Computed values

Calculations on Ba2O4PbSr (Cmmm) with MACE-MPA-0 (machine-learned potential) yield a compression modulus of 74 GPa.
Calculations on zinc replacing cobalt in AgCoF4 (P2/m) (1 in every 4 substituted) with HSE06 yield a total magnetization of the cell of 3 Bohr magnetons and a maximum atom-resolved spin moment of 3.267 Bohr magnetons.
With r²SCAN+D3(BJ), we obtain for MoS8Ti2W (Imm2) an a of 3.241 Å, a unit-cell parameter b of 24.38 Å and a c lattice constant of 5.615 Å.
With r²SCAN+SOC, we obtain for the (101) surface of Nb2MoGa2 (P4/mbm) (10.9 Å film) a work function φ of 4.01 eV.
With LDA, we obtain for a (100) slab of Al3As5B2 (I-4m2) (film 5.6 angstroms in thickness) a work function φ of 4.86 eV.
Calculations on a (010) surface slab of CdHgMgS3 (~8 Å thick ({100} of the parent tetragonal lattice)) with r²SCAN yield an electron affinity of 4.21 eV.
With vdW-DF-cx, we obtain for L10 NiPt (P4/mmm) a density of states within about 0.4 eV of the Fermi energy of 1.556 states/eV per atom, a spin polarization around the Fermi energy of -31.81 % and a maximum atom-resolved spin moment of 0.649 Bohr magnetons. In the lab, Ni0.5Pt0.5 (alloy, Fm-3m) shows an ordered moment of 0.28 μB (for Ni, magnetic diffuse neutron scattering).
With r²SCAN, we obtain for a (100) slab of Pb2SeTe (I41/amd) (film 15.7 angstroms in thickness) an electron affinity of 3.73 eV.
With r²SCAN, we obtain for Cr5Ta (Cmmm) a density of states within about 0.4 eV of the Fermi energy of 0.596 states/eV per atom.
Calculations on zinc replacing aluminum in Al2B2CaO7 (R32) (1 in every 8 substituted) with PBEsol+SOC yield a total magnetization of the cell of 1 Bohr magnetons, a maximum atom-resolved spin moment of 0.338 Bohr magnetons and a largest magnitude of the atomic orbital moment μ_L of 0.100 Bohr magnetons.
With rev-vdW-DF2, we obtain for Ta substituting for Ir in IrN2 (P21/c) (1 in 12) (remark: doubtful: it includes the strain energy of another functional's geometry) a substitution energy E_sub of -2.11 eV.
Calculations on a neutral molybdenum antisite on the hafnium site in HfMoSb (I4/mmm) (supercell of 30 atoms) with r²SCAN-L yield a density of states within about 0.4 eV of the Fermi energy of 0.444 states/eV per atom.
With r²SCAN, we obtain for a neutral tantalum antisite on the iron site (site 3 of 3) in Fe4HfTa (P-3m1) (supercell of 36 atoms) a density of states within about 0.4 eV of the Fermi energy of 0.685 states/eV per atom, a spin polarization around the Fermi energy of 14.75 %, a total magnetization of the cell of 44.77 Bohr magnetons and a maximum atom-resolved spin moment of 2.586 Bohr magnetons.
With r²SCAN, we obtain for tin replacing aluminum in AlCuPt2 (I4/mmm) (1 in every 8 substituted) an a of 4.015 Å, a c lattice constant of 6.938 Å, a ⟨d⟩ from the doped site to its 12 NNs of 2.764 Å and a relative change in mean atomic volume of 1.632 %.
Calculations on a (11-20) slab of CSnY2 (R-3m) (film 5.4 angstroms in thickness) with r²SCAN yield a density of states within about 0.2 eV of the Fermi energy of 0.388 states/eV per atom.
With r²SCAN, we obtain for a (001) slab of Te4VZr2 (C2/m) (film 12.1 angstroms in thickness) a ⟨d_NN⟩ of 2.774 Å, a slab thickness between the outermost nuclei of 11.71 Å and a closest atom–atom distance of 2.680 Å.
With PBEsol, we obtain for GeSc4SnTe8 (C222) (remark: doubtful: it relaxed to a cell whose proportions differ from the given one's by over 8%) a formation energy referenced to the I-4m2 phases of GeSc2Te4 and SnSc2Te4 of -2.131 meV per atom.
With PBEsol, we obtain for a neutral vacant germanium site in GeNb6Pt (Pm-3) (supercell of 32 atoms) a density of states within about 0.4 eV of the Fermi energy of 1.117 states/eV per atom.
Calculations on the (11-20) surface of Cs2Rb2HgBi2 (R-3m) (12.7 Å film) with HSE06 yield an IP of 2.88 eV.
Calculations on the (101) surface of MnCo4 (I4/m) (8.7 Å film) with HISS (remark: doubtful: it includes the strain energy of another functional's geometry) yield a surface energy per unit area of 1.97 J/m^2.
Calculations on As2In4PSb (I-4) with MS-PBEl yield a computed energy gap between occupied and unoccupied states of 0.000 eV.
With r²SCAN+rVV10, we obtain for CaLa4MgS6 (P2/m) (remark: doubtful: it includes the strain energy of another functional's geometry) an E_form of -2.32 eV atom⁻¹.
Calculations on Al substituting for Ge (4-fold site) in La2Zn4SnGe3 (C222) (1 in 9) with r²SCAN (remark: doubtful: it includes the strain energy of another functional's geometry) yield a substitution energy E_sub of -0.25 eV.
Calculations on Ta substituting for Mo (8-fold site) in Nb3WMo4 (P4/mmm) (12.5% Ta) with BEEF-vdW yield a density of states within about 0.4 eV of the Fermi energy of 0.637 states/eV per atom.